{"compound": "trigonal GaAl₂BAs₄", "space_group": "#156", "method": "optB88-vdW", "compression modulus [GPa]": 71}
{"compound": "tetragonal V₂Sn", "space_group": "#139", "system": "(100) plane strained biaxially by -1%", "method": "HSE06", "calculated VBM–CBM gap [eV]": 0.0}
{"compound": "orthorhombic OsNi₅", "space_group": "#65", "method": "HSE06", "compression modulus [GPa]": 244}
{"compound": "orthorhombic Ti₄Ta₄SiGe₃", "space_group": "#38", "system": "(100) plane strained biaxially by +1.2%", "method": "HSE03", "calculated VBM–CBM gap [eV]": 0.0}
{"compound": "monoclinic Mg₄TaNbN₆", "space_group": "#5", "method": "optB88-vdW", "calculated minimum direct band gap [eV]": 1.474}
{"compound": "Cd2ZrO4", "space_group": "Pbam", "method": "r2SCAN", "remark": "without LO-TO splitting", "highest phonon wavenumber at q = 0 (without LO–TO splitting) [cm-1]": 643}
{"compound": "tetragonal Sc₂ZnGa", "space_group": "#123", "method": "HSE06", "remark": "doubtful: it includes the strain energy of another functional's geometry", "ΔE_f [eV per atom]": -0.6}
{"compound": "CuAu-type copper indium sulfide", "system": "(110) plane strained biaxially by +1.5%", "method": "PBEsol", "mean atomic volume [Å3/atom]": 21, "experimental value": "unstrained CuInS2 (I-42d): volume = 21.04 Å³/atom (diffraction)"}
{"compound": "CaAl2C2", "space_group": "P-3m1", "method": "PBEsol", "second-order elastic constant C13 [GPa]": 50.06, "second-order elastic constant C33 [GPa]": 244.9, "second-order elastic constant C44 [GPa]": 108.8, "polycrystalline Poisson's ratio ν (Hill average)": 0.167, "v_L (polycrystal) [km/s]": 9.596, "transverse acoustic velocity v_T in polycrystalline form [km/s]": 6.070}
{"compound": "orthorhombic BaScLiSSe₂", "space_group": "#63", "system": "(100) plane strained biaxially by +1%", "method": "PBEsol", "remark": "without LO-TO splitting", "highest phonon wavenumber at q = 0 (without LO–TO splitting) [cm-1]": 447}
{"compound": "hexagonal ScInSe₂", "space_group": "#194", "system": "(0001) plane strained biaxially by +1%", "method": "HSE06", "perpendicular strain ε_⊥ along the (0001) normal [%]": -0.552}
{"compound": "Ge2Sn4SiC", "space_group": "Amm2", "system": "+1.6% uniaxial strain along [100]", "method": "HISS", "N(E) within ~0.2 eV of E_F [states/eV per atom]": 0.086, "ΔE vs. the undeformed cell [meV/atom]": 1.759, "axial stress under uniaxial loading (tensile positive) [GPa]": 1.536}
{"compound": "trigonal Zr₄TiNbN₆", "space_group": "#156", "method": "r2SCAN", "N(E) within ~0.4 eV of E_F [states/eV per atom]": 0.352}
{"compound": "orthorhombic BaPdSi₂Ge", "space_group": "#42", "method": "PBEsol", "mean bond length at the Ge site for 4-fold coordination [Å]": 2.636}
{"compound": "rhombohedral B₅PAsSb₃", "space_group": "#160", "system": "(101̄0) plane strained biaxially by -1.5%", "method": "r2SCAN", "frequency of the lowest Γ-point optical mode (negative values denote imaginary frequencies) [cm-1]": 72.81}
{"compound": "tetragonal Rb₂TiCl₄Br₂", "space_group": "#139", "method": "PET-MAD-S 1.6+D3(BJ) (machine-learned potential)", "mean atomic volume [Å3/atom]": 28}